ZrSn4S10 (space group C2/m), sheet, 2 layers by HISS → IP 7.71 eV
Ti2Fe2IrRhAl2 (space group P-4m2), neutral Ti-on-Rh antisite, 32-atom cell by r2SCAN (remark: doubtful) → average outward movement of the atoms coordinating the defect site 0.036 angstrom, maximum host-atom displacement 0.049 angstrom
Rb2PdH4 (space group I4/mmm) by HSE06 → calculated maximum gap around the Fermi energy 3.824 eV, calculated energy gap between occupied and unoccupied states 3.824 eV
Ta3GeSi5 (space group C2), (001)-oriented surface, 13.2 Å film by rev-vdW-DF2 → calculated band-gap energy 0.00 eV
Ba4Ir2O9 (space group P-3m1), S at the O position (S_O) (5-fold site), 1 in 18 by r2SCAN → DOS near E_F (about ±0.4 eV) 0.291 states/eV per atom, spin polarization around the Fermi energy -60.26 %, net spin magnetization integrated over the cell 8 μB, maximum local spin moment 0.995 μB
HfSnPt2Se8 (space group P2/m) by LDA → calculated maximum gap around the Fermi energy 0.209 eV, calculated energy gap between occupied and unoccupied states 0.209 eV
WPdSi (space group Pnma) by AM05 → DOS near E_F (about ±0.4 eV) 0.594 states/eV per atom
MgLa2PtO6 (space group P21/c) by PBEsol → ΔH_f -2.57 eV per atom
Sc2FePt, (110)-oriented slab, about 11 Å thick by HSE06 → calculated band-gap energy 0.00 eV
Mg2ZnSi, (010)-oriented slab, about 8 Å thick (on the ordered crystal's own axes), with Ca for the outermost Mg by HSE06 → calculated band-gap energy 0.00 eV
RhPt3Sb8 (space group R-3), (0001)-oriented surface, 7.4 Å film by SOGGA → workfunction 4.44 eV
CaMg3F8 (space group Immm) by PET-OMat-S+D3(BJ) (machine-learned potential) → mixing enthalpy with respect to P42/mnm MgF2 and P42/mnm CaF2 29.67 meV per atom
Fr2Na3Br5 (space group C2/m), neutral interstitial H (H_i), 30-atom cell by PBEsol → net spin magnetization integrated over the cell 1 μB, maximum local spin moment 0.661 μB
CaAuCuGe2 (space group I-4m2), (100) surface, 6.3 Å film by r2SCAN → workfunction 4.10 eV
lead(II) selenide (PbSe) (space group P-3m1), neutral Pb monovacancy (V_Pb), 36-atom cell, Pb-rich by LDA (remark: doubtful) → formation enthalpy 1.47 eV
ordered Hf0.8Zr0.2Se1.2Te0.8 (space group P3m1), Sb at the Te position (Sb_Te) (site 2 of 4), 1 in 12 by LDA → DOS near E_F (about ±0.4 eV) 0.254 states/eV per atom
Ta2NbCoWMo4 (space group Cm) by PBEsol → DOS near E_F (about ±0.4 eV) 0.741 states/eV per atom, spin polarization around the Fermi energy 6.74 %, maximum local spin moment 1.166 μB, mixing enthalpy with respect to C2/m Ta2NbW2Mo4 and C2/m Ta2NbCo2Mo4 35.43 meV per atom
MgY4Ga3 (space group P4/mmm), Ag at the Mg position (Ag_Mg), 1 in 4 by PET-OMAD-S (machine-learned potential) → substitutional energy -0.51 eV
NaAuI3 (space group C2/m), (010) surface, 8.1 Å film by r2SCAN → electron affinity 5.39 eV
ZrV3C4 (space group R-3m) by r2SCAN → a 3.040 angstrom, unit-cell parameter c 29.61 angstrom
ordered Cd0.8Hg0.2S0.6Te0.4 (space group Cm) by PET-OMat-S (machine-learned potential) → volume per atom 30.0 Å3/atom
Y2Rh2Zn (space group Immm), (010) surface, 11.6 Å film by r2SCAN → DOS near E_F (about ±0.2 eV) 0.506 states/eV per atom
IrNiO4 (space group P2/c), (001)-oriented surface, 7.5 Å film by PBEsol+DMFT → largest local d moment surviving at long times in the paramagnet 0.978 μB, maximum equal-time d-shell moment 1.538 μB, mass enhancement m*/m 2.461
alpha-ferrous molybdate, Al at the Fe position (Al_Fe) (site 1 of 2), 1 in 4 by r2SCAN → substitutional energy -3.46 eV
ordered Ga0.375Al0.625P (space group Amm2), neutral interstitial H (H_i), 32-atom cell, from the pure elements by HSE06 (remark: doubtful: it includes the strain energy of another functional's geometry) → formation enthalpy 2.10 eV
VPt5Ni6 (space group Immm) by HSE06 → DOS near E_F (about ±0.4 eV) 0.742 states/eV per atom
BaMgAg (space group I4/mmm), (100)-oriented surface, 4.7 Å film by N12 → DOS near E_F (about ±0.2 eV) 0.753 states/eV per atom
Co2Ni3 (space group I4/mmm) by r2SCAN+rVV10 (remark: doubtful: it includes the strain energy of another functional's geometry) → ΔH_f -0.02 eV per atom
Y6BiSe5 (space group C2/m), (010)-oriented surface, 6.1 Å film by r2SCAN → workfunction 2.70 eV
Cd2Al8As7PS2 (space group Pm) by r2SCAN → average electron effective mass 0.34 m₀
SnO2 (space group P-3m1), sheet, 2 layers by r2SCAN+D3(BJ) → IP 8.67 eV; vs measured: SnO2 (rutile, P42/mnm): ionisation energy 8.5 eV
Ti3Co5 (space group Cmmm), Mg at the Ti position (Mg_Ti) (10-fold site), 1 in 12 by PET-OMat-S (machine-learned potential) → substitutional energy 1.51 eV